| Compound | Space group | Case | Method | Remark | Result | experiment |
|---|---|---|---|---|---|---|
| HfNbCN | Pmma | - | r2SCAN | - | calculated band gap E_g 0.0 eV | - |
| TaNbWRu | P4mm | - | r2SCAN+SOC | - | volume per atom 16 Å³ per atom | - |
| MgHg6Te7 | R3m | +0.8% uniaxial strain along [0001] | HISS | - | volume per atom 35 Å³ per atom | - |
| famatinite Cu3SbS4 | I-42m | -2% uniaxial strain along [100] | PBEsol | - | density of states N(E) averaged over approximately E_F ± 0.2 eV 0.262 states/eV per atom; E_strained − E_unstrained 1.144 meV per atom; uniaxial stress (+ tensile, − compressive) -0.964 GPa | - |
| Pt3Cu2Ge | Cmmm | - | HSEsol | - | density of states N(E) averaged over approximately E_F ± 0.2 eV 0.239 states/eV per atom | - |
| NaLaYAg | P4mm | - | PBEsol | - | min. optical phonon freq. at Γ (imag. as negative) 70.62 1/cm; ρ_ab (phonon-limited, 300 K) 106.5 uOhm cm; phonon-limited resistivity along the c axis at 300 K 171.7 uOhm cm; electron-phonon coupling constant λ 0.942; electronic mean free path at T = 300 K 2.002 nm | - |
| Ca2Pt5AuAl4 | Cmmm | +1.5% uniaxial strain along [001] | PBEsol | without LO-TO splitting | top zone-centre optical mode 408 1/cm | - |
| ZrVW2 | P4/mmm | - | PBEsol | without LO-TO splitting | top zone-centre optical mode 292 1/cm | - |
| Cs2PuCl6 | P-3m1 | +2.4% biaxial strain in the (11-20) plane | PBEsol | without LO-TO splitting | top zone-centre optical mode 287 1/cm | - |
| AuAlSe2 | C2/c | - | PBEsol | - | transverse sound velocity v_t of the polycrystalline aggregate 1.913 km/s; Θ_D (elastic) 228.4 K | - |
| HfCuAl | P4/nmm | - | SevenNet-l3i5 (machine-learned potential) | without LO-TO splitting | top zone-centre optical mode 323 1/cm | - |
| ordered Zr0.5Ti0.5Br4 | P2 | - | B3LYP+SOC | - | calculated E_g^dir 3.385 eV | - |
| MgCdZn2Te4 | P3m1 | - | r2SCAN | - | directionally averaged hole effective mass (harmonic mean) 0.334 mₑ | - |
| HfPtS4 | P-3m1 | -2% biaxial strain in the (0001) plane | r2SCAN+D3(BJ) | - | volume per atom 20 Å³ per atom | - |
| WIr3O8 | R-3 | - | LDA | - | density of states N(E) averaged over approximately E_F ± 0.4 eV 0.329 states/eV per atom | - |
| Ba3GaO | Pm-3m | - | LDA | - | Poisson's ratio (Voigt–Reuss–Hill average) 0.296; polycrystalline longitudinal sound velocity 3.481 km/s; transverse sound velocity v_t of the polycrystalline aggregate 1.874 km/s; Θ_D (elastic) 200.5 K | - |
| Sb2S2Se | R-3m | at 4.5 GPa | CHGNet 0.3.0+D3(BJ) (machine-learned potential) | doubtful: it relaxed to a cell whose proportions differ from the given one's by over 8% | volume per atom 22 Å³ per atom | - |
| PdCuMg2 | P4/mmm | - | r2SCAN | - | min. optical phonon freq. at Γ (imag. as negative) 52.80 1/cm | - |
| CsBiSTe | R3m | - | PBEsol0+SOC | without LO-TO splitting | top zone-centre optical mode 209 1/cm | - |
| BaSr2La4O9 | R3 | - | r2SCAN | - | m_e* 0.59 mₑ | - |
| Hf2AgCu | P4mm | - | HSE06 | - | C13 100.6 GPa; C33 164.4 GPa; C44 68.70 GPa; Poisson's ratio (Voigt–Reuss–Hill average) 0.299; polycrystalline longitudinal sound velocity 4.075 km/s; transverse sound velocity v_t of the polycrystalline aggregate 2.184 km/s | - |
| CoNi3Cu2 | P2/m | - | LDA (VWN) | - | total magnetic moment per atom 0.5 μ_B/atom | - |
| YHfIr2 | P4/mmm | - | MS1 | - | calculated band gap E_g 0.0 eV | - |
| V2InN | R-3m | - | HSE03 | - | density of states N(E) averaged over approximately E_F ± 0.2 eV 0.730 states/eV per atom; Fermi velocity averaged over the Fermi surface 3.720 10⁵ m/s | - |
| Ni3In2Se2 | R-3m | at 8 GPa | r2SCAN | - | volume per atom 16 Å³ per atom | - |
| Zn2SSe | P3m1 | +0.75% uniaxial strain along [0001] | AM05 | - | E_strained − E_unstrained 0.381 meV per atom; uniaxial stress (+ tensile, − compressive) 0.734 GPa | - |
| NaGaGeSeS3 | P1 | - | HSE06 | - | calculated band gap E_g 3.7 eV | - |
| Ni3Ga2Al | P4/mmm | - | PBEsol | - | ρ_0λ along c 8.190 10⁻¹⁶ Ω m² | - |
| BaPdNiSi | R3m | - | r2SCAN+rVV10 | - | volume per atom 21 Å³ per atom | - |
| Mn2Ga2Ge | P-3m1 | - | TM | doubtful: the cell isn't fully relaxed | ΔE_f -0.2 eV per atom | - |
| zinc-blende BP | - | -1% biaxial strain in the (110) plane | r2SCAN | - | volume per atom 11 Å³ per atom | unstrained BP (F-43m): volume 11.77 Å³/atom (diffraction) |
| ordered Cd0.5Zn0.5S0.25Se0.75 | P3m1 | - | MACE-MPA-0 (machine-learned potential) | - | C44 14.43 GPa; Poisson's ratio (Voigt–Reuss–Hill average) 0.336; polycrystalline longitudinal sound velocity 3.839 km/s; transverse sound velocity v_t of the polycrystalline aggregate 1.909 km/s; Θ_D (elastic) 215.5 K | - |